1. SrSiV2O8 in P-3, trigonal: HSE06 hybrid DFT formation energy -2.73 eV/atom
2. Li9BiSb2 in Immm, orthorhombic: DFT (PBEsol) formation energy -0.62 eV/atom
3. Hf2Ni3Cu4 in C2/m: HSE06 hybrid DFT (remark: doubtful: it includes the strain energy of another functional's geometry) formation energy -0.24 eV/atom
4. NbPtGe in Pnma, orthorhombic: TM (remark: doubtful: it includes the strain energy of another functional's geometry) formation energy -0.64 eV/atom
5. In3GaAs2SbP in C2: DFT (PBEsol) formation energy -0.16 eV/atom
6. ZnWS4 in C2/c, monoclinic: DFT-LDA (remark: doubtful: it includes the strain energy of another functional's geometry) formation energy -0.53 eV/atom
7. AgRa2ReS2O4 in I4/mmm, tetragonal: OFR2 formation energy -1.57 eV/atom
8. Nb2NiSi2 in Immm, orthorhombic: rVV10 formation energy -0.64 eV/atom
9. BaInGa2Ge in C2, monoclinic: HSE06 hybrid DFT (remark: doubtful: it includes the strain energy of another functional's geometry) formation energy -0.39 eV/atom
10. BaCa3Sn2Sb4 in C2, monoclinic: DFT-LDA (remark: doubtful: it includes the strain energy of another functional's geometry) formation energy -0.79 eV/atom
11. CdSr2Ca2O5 in Cm, monoclinic: DFT (PBEsol) formation energy -2.56 eV/atom
12. ScAuGa in Pnma, orthorhombic: TM (remark: doubtful: it includes the strain energy of another functional's geometry) formation energy -0.73 eV/atom
13. Ge3AsP2 in C2/m, monoclinic: rVV10 formation energy -0.02 eV/atom
14. Ba4Ru3O10 in Cmce, orthorhombic: r2SCAN meta-GGA formation energy -2.16 eV/atom
15. Pt4Se3S in Pm-3m, cubic: BEEF-vdW formation energy 0.02 eV/atom
16. Hf2Rh2Au in P4/mbm: DFT (PBEsol) formation energy -0.72 eV/atom
17. Ta2W3Si10 in C2/m: HSE06 hybrid DFT (remark: doubtful: it includes the strain energy of another functional's geometry) formation energy -0.39 eV/atom
18. Ca4Zn2Al in R-3m, rhombohedral: DFT (PBEsol) formation energy -0.15 eV/atom
19. Ti2N in P-31m, trigonal: HSE06 hybrid DFT (remark: doubtful: it includes the strain energy of another functional's geometry) formation energy -1.35 eV/atom [expt.: Ti2N (P42/mnm): formation enthalpy -397.4 kJ/mol (handbook value quoted as experimental)]
20. Cs2MgBr4 in I4/mmm, tetragonal: DFT-LDA formation energy -2.15 eV/atom
21. ScTaO4 in Pmn2_1, orthorhombic: DFT (PBEsol) formation energy -3.14 eV/atom
22. Bi4Sb2S2Te7 in P1, triclinic, 2D form, 1L: HSE06+D3(BJ) (remark: doubtful: it includes the strain energy of another functional's geometry) formation energy -0.08 eV/atom
23. In2MnHf2S6 in C2/m, monoclinic: mBEEF (remark: doubtful: it includes the strain energy of another functional's geometry) formation energy -1.17 eV/atom
24. LaVN2 in P3_121, trigonal: PET-OMat-S (machine-learned potential) formation energy -1.27 eV/atom
25. Ti3Nb2Al2C3 in R3m, rhombohedral: DFT (PBEsol) formation energy -0.76 eV/atom
26. Ga4AlP4As in I-4m2, tetragonal: DFT (PBEsol) formation energy -0.42 eV/atom
27. Mg4AlGa3S10 in Cm, monoclinic: rev-vdW-DF2 formation energy -1.22 eV/atom
28. Ba2PtAuAl4 in Amm2: DFT (PBEsol) formation energy -0.65 eV/atom
29. SrCa5Se6 in C2/m, monoclinic: PET-OMat-S+D3(BJ) (machine-learned potential) formation energy -2.09 eV/atom
30. TaSi2C3 in P3m1, trigonal: DFT-LDA (remark: doubtful: it includes the strain energy of another functional's geometry) formation energy 0.49 eV/atom
31. TaMo2 in Fd-3m, cubic: r2SCAN+SOC formation energy 0.04 eV/atom
32. Ca3PBr3 in Pm-3m, cubic: PBEsol+D3(BJ) (remark: doubtful: it includes the strain energy of another functional's geometry) formation energy -2.15 eV/atom